DFT results

| compound | space group | case | expt. | functional | remark | volume [Å³ per atom] |
|---|---|---|---|---|---|---|
| CaAg2NpBr8 | P2/m | - | - | r²SCAN+rVV10 | - | 30.6 |
| Se8 Tl3 U1 Y3 | R-3m, no. 166 | - | - | r²SCAN+rVV10 | - | 30.4 |
| Cr3 Ni4 Rh4 | Immm, no. 71 | - | - | DFT (r2SCAN) | - | 12.4 |
| α-Cs3Sb2Cl9 | P321 | - | volume 33.68 Å³/atom (diffraction) | revTPSS | - | 35.6 |
| Ba1 I1 O6 Pt1 | P312, no. 149 | - | - | DFT (r2SCAN) | - | 16.1 |
| La1 Mn1 N2 | C2, no. 5 | - | - | DFT (r2SCAN) | - | 14.8 |
| Cs8Br4Cl3 | C2/m | - | - | r²SCAN+rVV10 | - | 47.9 |
| honeycomb lithium iridate | - | - | - | optB88-vdW | - | 9.1 |
| alpha-elemental tin | Fd-3m, no. 227 | - | volume 34.19 Å³/atom (diffraction) | MS2 | - | 34.9 |
| Cl4 I3 Rb8 | C2/m, no. 12 | - | - | r²SCAN+rVV10 | - | 44.7 |
| BiMnO3 | C2/c | - | - | hybrid DFT (HSE06) | - | 12.5 |
| Ge<sub>0.875</sub>Rh<sub>0.125</sub>Se | Pnma, no. 62 | substitutionally disordered alloy | - | r²SCAN+rVV10 | The cell didn't keep the structure that is given, since its layers have bonded to each other (one Rh-Se contact between them has closed from 3.13 to 2.43 Å), so its values are those of a distorted form | 22.1 |